2H-WTe2 (under biaxial strain of +1.5% in the (0001) plane) was studied in rev-vdW-DF2, where its atomic volume equals 26 Å3/atom. SnCoCu2S4 in Fmm2, #42 was studied in DFT (PBEsol), where its first-shell Cu bond distance (max.) equals 2.264 Å. Within DFT (PBEsol), PbZrBa2O6 in P4/mmm, #123 is found to have a density ρ of 7.375 g cm⁻³, a ⟨d_NN⟩ of 2.269 Å, a cell parameter a of 4.231 Å, a unit-cell parameter c of 8.416 Å and an average of the 6 shortest interatomic distances from the Zr site of 2.095 Å. Within DFT (LDA), ReSSe in R3m, #160 (remark: without LO-TO splitting) is found to have a highest phonon wavenumber at q = 0 (without LO–TO splitting) of 375 1/cm. Within DFT (PBE), NiRuFe2B2 in Fmm2, #42 is found to have an atomic volume of 10 Å3/atom. Sn2LaKO6 in P4/mmm, #123 (+3% biaxial strain in (001), no Poisson relaxation) was studied in revTPSS, where its calculated electronic band gap equals 1.0 eV. Within DFT (PBE), 2H-Si0.5Ge0.5 (remark: without LO-TO splitting) is found to have a highest phonon wavenumber at q = 0 (without LO–TO splitting) of 396 1/cm. Experiment gives Si0.5Ge0.5 (diamond-type random alloy, Fd-3m) a highest zone-centre phonon of 490 cm⁻¹ (film, 300 K, Raman scattering). Within TPSS, SiC in P63/mmc, #194 is found to have a DOS within ~0.2 eV of E_F of 0.105 states/eV per atom. Within DFT (PBEsol), AlYLa2O6 in P4/mmm, #123 is found to have a calculated electronic band gap of 1.7 eV. Be3Cd5Te8 in Cm, #8 was studied in PET-OMAD-S (machine-learned potential), where its formation energy per atom equals -0.3 eV/atom. Ru2VTa in P4/mmm, #123 was studied in DFT (r2SCAN), where its DOS within ~0.2 eV of E_F equals 0.863 states/eV per atom and its mean Fermi speed equals 3.692 10⁵ m/s. ordered InCl0.5I0.5 in Amm2, #38 was studied in DFT (LDA), where its calculated minimum direct energy gap equals 0.994 eV. Within DFT (r2SCAN), Ge3Si3N8 in Imm2 (+1.5% biaxial strain in the (100) plane) is found to have a calculated electronic band gap of 2.7 eV. Within DFT (PBE), NbTi3O8 in P2/m, #10 (remark: doubtful) is found to have a DOS within ~0.4 eV of E_F of 0.341 states/eV per atom. Within DFT (r2SCAN), Ge2SiC in P3m1, #156 (at p = 16 GPa) is found to have a cell parameter a of 3.503 Å, a unit-cell parameter c of 11.67 Å, a density ρ of 4.963 g cm⁻³, a ⟨d_NN⟩ of 2.055 Å, a minimum first-shell distance around Ge of 1.902 Å and a first-shell Ge bond distance (max.) of 2.305 Å. NaSr2LaTi4O12 in P-42m (-0.8% biaxial strain in the (001) plane) was studied in PET-OMat-S (machine-learned potential), where its ΔE vs. the undeformed cell equals 1.421 meV per atom and its average in-plane stress (tensile positive) equals -2.395 GPa. MgHgPtGd in F-43m, #216 was studied in PET-OMat-S (machine-learned potential) (remark: without LO-TO splitting), where its highest phonon wavenumber at q = 0 (without LO–TO splitting) equals 180 1/cm. PtCs2C2 in P-3m1, #164 was studied in MS2, where its atomic volume equals 29 Å3/atom. When it is measured, the volume is 28.71 Å³/atom (diffraction). PbGe9 in Imm2, #44 was studied in DFT (PBE), where its atomic volume equals 26 Å3/atom. wurtzite LiBr in P63mc was studied in GW (G0W0 from PBEsol), where its calculated minimum direct energy gap equals 7.479 eV. When LiBr (NaCl structure, Fm-3m) is measured, the band gap is 7.6 eV. Within r2SCAN0, TiPbO3 in R3m, #160 is found to have a calculated minimum direct energy gap of 4.705 eV. Within SCAN, ReHfBa2O6 in P4/mmm, #123 (+3.38% shear deformation between [110] and [001]) is found to have a DOS within ~0.2 eV of E_F of 0.245 states/eV per atom, a ΔE vs. the undeformed cell of 4.490 meV per atom and a τ_shear of 3.105 GPa. Li2PNO2 in Cmc21 (+3% biaxial strain in the (010) plane) was studied in DFT (r2SCAN), where its static relative permittivity equals 7. Within PBE+D3(BJ), HfS3 in P21/m, #11 (under biaxial strain of +4.5% in the (001) plane) is found to have a first-shell S bond distance (max.) of 2.774 Å and an ε_⊥ (normal to the (001) plane) of -2.674 %.